DFT results

r2SCAN meta-GGA run on Ta₃Lu₂N₄ (space group P6₃/mmc) finished: atomic volume = 13 Å³/atom
r2SCAN+rVV10 run on YKTe₄ (space group P4/nbm) finished: atomic volume = 34 Å³/atom
r2SCAN+rVV10 run on cristobalite-type BPO₄ finished: atomic volume = 10 Å³/atom; vs experiment: volume 10.38 Å³/atom (diffraction)
r2SCAN meta-GGA run on ScHS (space group I4₁md) finished: atomic volume = 12 Å³/atom